Pb2Cs2Cl5Br (Cmmm, no. 65) (+1.5% shear, axes [010] and [100]) was studied in PBE0@PBE, where its computed minimum vertical band gap equals 3.267 eV.
Within GW (G0W0@PBEsol), alpha-quartz germania (P3221, no. 154) is found to have a computed minimum vertical band gap of 6.023 eV. In experiments on GeO2 (P3221), the band gap is 6.6 eV (hexagonal, quartz type).
AlB2N3 (C2/m, no. 12) (at 1 GPa) was studied in HSE06@PBE, where its computed minimum vertical band gap equals 4.481 eV.
AlGa3N4 (Pm, no. 6) (under biaxial strain of +2% in the (001) plane) was studied in HSE06@PBE, where its computed minimum vertical band gap equals 3.366 eV. In experiments on AlGa3N4 (alloy, P63mc), the band gap is 3.95 eV (film, 106 nm, 300 K, spectroscopic ellipsometry).
Within AM05, cubic TaBiBa2O6 (Fm-3m, no. 225) (+1% uniaxial deformation along [111]) is found to have a computed minimum vertical band gap of 2.542 eV. As measured, TaBiBa2O6 (R-3) has a band gap of 3.2 eV (film, 40 nm, optical absorption).
Within LAK, Sr2BiTaO6 (Amm2) (-1% biaxial strain in the (010) plane) is found to have a computed minimum vertical band gap of 2.089 eV.
Within hybrid DFT (HSE06), CuAu-ordered Ga2AsSb (P-4m2) is found to have a computed minimum vertical band gap of 0.665 eV. When GaAs0.5Sb0.5 (alloy, F-43m) is measured, the band gap is 0.81 eV.
AlGa2N3 (I-4m2, no. 119) (+1.5% shear, axes [100] and [001]) was studied in HSE06@PBE, where its computed minimum vertical band gap equals 3.735 eV. As measured, AlGa2N3 (alloy, P63mc) has a band gap of 4.09 eV (film, photoluminescence peak).
ZnCdMg2O4 (P3m1, no. 156) (+6.75% shear, axes [1-100] and [0001]) was studied in PBE0@PBE, where its computed minimum vertical band gap equals 3.121 eV.
Within HSE03, ZnBaAsF (P4/nmm, no. 129) is found to have a computed minimum vertical band gap of 0.868 eV.
skutterudite iridium triantimonide (-1.6% uniaxial deformation along [111]) was studied in AM05, where its computed minimum vertical band gap equals 0.180 eV.
Within DFT (PBE), a two-dimensional crystal of V2Sn3O8 (biaxial in-plane strain ε = +2.4%) is found to have a computed minimum vertical band gap of 2.153 eV.
Within HSE06@PBE, Rb2Na2PBr (P4mm) is found to have a computed minimum vertical band gap of 0.844 eV.
Within PW91, TaBiCs4F12 (P-3m1, no. 164) is found to have a computed minimum vertical band gap of 2.849 eV.
Within HSE06@PBE, cubic double perovskite BYNO (under biaxial strain of +1% in the (111) plane) is found to have a computed minimum vertical band gap of 4.800 eV. When unstrained Ba2YNbO6 (Fm-3m) is measured, the band gap is 3.8 eV (powder, diffuse reflectance).
Within GW (G0W0@PBE), MgLiF3 (Pm-3m, no. 221) is found to have a computed minimum vertical band gap of 10.47 eV.
TiZr2HfO8 (Pm, no. 6) (+3.6% uniaxial deformation along [100]) was studied in HSE03, where its computed minimum vertical band gap equals 4.808 eV.
Within PW91, Ba2SrZr3O9 (P4/mmm) is found to have a computed minimum vertical band gap of 3.482 eV.
Within HSE06@PBE, ZnAg2GeS4 (I-4, no. 82) is found to have a computed minimum vertical band gap of 2.077 eV. Measurements on ZnAg2GeS4 (tetragonal, I-42m) find a band gap of 2.5 eV.
Within DFT (PBEsol), HfO2 (P42/nmc) is found to have a computed minimum vertical band gap of 4.653 eV. Measurements on HfO2 (monoclinic, P21/c) find a smallest direct gap of 5.61 eV (powder, 300 K, diffuse reflectance).
Within hybrid DFT (HSE06), a two-dimensional crystal of SnCdBr6 (in the ZnSnBr6 lattice) is found to have a computed minimum vertical band gap of 3.035 eV.
Within DFT (PBEsol), macedonite (PTO) (under biaxial strain of +1.6% in the (001) plane) is found to have a computed minimum vertical band gap of 1.868 eV.
GeSi2N4 (Pm, no. 6) was studied in SCAN, where its computed minimum vertical band gap equals 4.175 eV.
Within hybrid DFT (HSE06), Zr3Sr2BaO9 (P4/mmm, no. 123) is found to have a computed minimum vertical band gap of 5.167 eV.